First-principles data

ordered Hf₀.₅Ti₀.₅Se₂, free-standing 2D crystal
functional: DFT-HSE06
theoretical lowest direct band-gap energy E_dir: 0.687 eV

orthorhombic CuMg₂ [#70], +2% uniaxial strain along [010]
functional: LAK
density of states within about 0.4 eV of the Fermi energy: 0.315 states/eV per atom

tetragonal CdAs₂ (cadmium diarsenide) [#98], +1% biaxial strain in the (001) plane
functional: CHGNet 0.3.0 (machine-learned potential)
average volume per atom: 26.4 Å³/atom

trigonal ordered In₀.₂₅Ga₀.₇₅Se [#156]
functional: PBE+D3(BJ)
E_f: -0.53 eV atom⁻¹

Nb2O5 [Pmm2], -0.5% biaxial strain in the (010) plane
functional: DFT-PBEsol
longest center-to-vertex distance in the Nb coordination polyhedron: 2.289 Å
lattice strain Δd/d0 of the (010) planes: 0.326 %

rhombohedral ordered AlP₀.₂₅As₀.₇₅ [#160], -1.5% biaxial strain in the (0001) plane
functional: PET-MAD-S 1.6 (machine-learned potential)
energy difference ΔE with respect to the unstrained lattice: 4.897 meV/atom
average of the two in-plane principal stresses (tension taken as positive): -2.456 GPa

rhombohedral ordered ZnS₀.₅Te₀.₅ [#160], -0.8% biaxial strain in the (0001) plane
functional: PBE+D3
average volume per atom: 23.8 Å³/atom

cubic TiNF (titanium nitride fluoride) [#216]
functional: DFT-PBEsol
remark: without LO-TO splitting
highest optical phonon frequency at Γ: 530 cm⁻¹

L12 ScAl3 [Pm-3m]
functional: DFT-PBEsol
average volume per atom: 16.9 Å³/atom

tetragonal Al₂GaAs₃ [#119]
functional: PBE+D3(BJ)
average volume per atom: 23.0 Å³/atom

hexagonal CaLiP [#189], -1% biaxial strain in the (0001) plane
functional: rSCAN
directionally averaged hole effective mass (harmonic mean): 0.351 mₑ

monoclinic Al₅Cu₃Co [#10], at 4 GPa
functional: PW91
total magnetic moment per atom: 0.02 μB/atom

cubic Mo₃Ag [#221]
functional: DFT (LDA)
density of states within about 0.2 eV of the Fermi energy: 0.597 states/eV per atom
average vF: 6.427 10⁵ m/s
polycrystalline shear modulus in the Voigt-Reuss-Hill approximation: 99.02 GPa
Young's modulus E in the Hill approximation: 263.7 GPa
elastic stiffness constant C11: 319.9 GPa
elastic stiffness constant C12: 230.9 GPa

SiGe [Imm2]
functional: DFT-PBE
polycrystalline shear modulus in the Voigt-Reuss-Hill approximation: 41.07 GPa
Young's modulus E in the Hill approximation: 102.5 GPa
Poisson's ratio (Voigt–Reuss–Hill average): 0.247
Vickers hardness HV from an empirical formula: 6.202 GPa
polycrystalline longitudinal sound velocity: 5.825 km s⁻¹
polycrystalline transverse sound velocity: 3.376 km s⁻¹

willemite-II Si3N4 [I-43d], -3% uniaxial strain along [001]
functional: DFT-PBE
mass density: 3.445 g/cm3
average nearest-neighbor distance: 1.749 Å
shortest N nearest-neighbour distance: 1.749 Å
longest center-to-vertex distance in the N coordination polyhedron: 1.755 Å
⟨ε⊥⟩: 1.011 %
experiment: unstrained Si3N4 (phase not stated): density 3.184 g/cm³

TaW2 [Fmmm], +2% uniaxial strain along [100]
functional: DFT-PBEsol
density of states within about 0.2 eV of the Fermi energy: 0.450 states/eV per atom
average vF: 7.673 10⁵ m/s
energy difference ΔE with respect to the unstrained lattice: 7.055 meV/atom
tension-positive uniaxial stress: 6.736 GPa

Y2TaNbO8 [C222], at 3 GPa
functional: DFT-PBE
average volume per atom: 14.7 Å³/atom

NaLiNb2O6 [R3], +2% uniaxial strain along [0001], other dimensions held
functional: DFT-PBEsol
energy difference ΔE with respect to the unstrained lattice: 2.462 meV/atom
tension-positive uniaxial stress: 3.916 GPa

6H-silicon carbide, at 12 GPa, started as P63mc (form 2)
functional: PET-OMat-S (machine-learned potential)
average volume per atom: 10.0 Å³/atom
experiment: SiC (6-layer polytype, P63mc) at ambient pressure: volume 10.36 Å³/atom (diffraction)

ScInN2 [R-3m], -4.5% uniaxial strain along [0001]
functional: DFT-r2SCAN
energy difference ΔE with respect to the unstrained lattice: 26.02 meV/atom
tension-positive uniaxial stress: -15.13 GPa

ScCd [Pm-3m], on the lattice of ScPt
functional: DFT-PBEsol
elastic stiffness constant C44: 106.0 GPa
Poisson's ratio (Voigt–Reuss–Hill average): 0.365

Ga2AlAs2Sb [Imm2], +1.5% uniaxial strain along [100]
functional: DFT-PBEsol
energy difference ΔE with respect to the unstrained lattice: 1.643 meV/atom
tension-positive uniaxial stress: 1.425 GPa

tetragonal barium titanate
functional: MACE-MPA-0 (machine-learned potential)
average volume per atom: 13.4 Å³/atom
experiment: volume 12.81 Å³/atom (298 K, diffraction)

HfZr2TiSi8 [Amm2]
functional: PET-OMAD-S (machine-learned potential)
polycrystalline shear modulus in the Voigt-Reuss-Hill approximation: 93.19 GPa
Young's modulus E in the Hill approximation: 225.5 GPa
Poisson's ratio (Voigt–Reuss–Hill average): 0.210
polycrystalline longitudinal sound velocity: 6.725 km s⁻¹
polycrystalline transverse sound velocity: 4.076 km s⁻¹
Debye temperature from elastic constants: 536.4 K

rhombohedral In₂CO [#166]
functional: MACE-MPA-0 (machine-learned potential)
lowest optical-branch frequency at the BZ center (negative for an imaginary mode): -146.4 cm⁻¹

trigonal ordered CdSe₀.₅Te₀.₅ [#156], +1.5% biaxial strain in the (0001) plane
functional: PET-OMat-S (machine-learned potential)
average volume per atom: 33.7 Å³/atom

rhombohedral AlGa₅N₆ [#146], -0.5% uniaxial strain along [0001]
functional: r²SCAN+D3(BJ)
electron band mass: 0.21 mₑ

altaite (lead telluride)
functional: WC+SOC
theoretical Eg: 0.22 eV
experiment: band gap 0.3 eV (approximate)

monoclinic Ge₂SiN₄ [#6]
functional: DFT-r2SCAN
average volume per atom: 11.7 Å³/atom

ScInSe₃, free-standing 2D crystal
functional: r²SCAN+SOC
remark: doubtful
valence band maximum below the vacuum level: 6.18 eV

trigonal ZnCd₂Se₃ [#156], -0.75% biaxial strain in the (11-20) plane
functional: HSE06@PBE
theoretical Eg: 1.53 eV
experiment: unstrained ZnCd2Se3 (alloy, P63mc): band gap 1.99 eV (295 K, photoluminescence)

Mn5CdS [P4/mmm]
functional: DFT-r2SCAN
theoretical Eg: 0.00 eV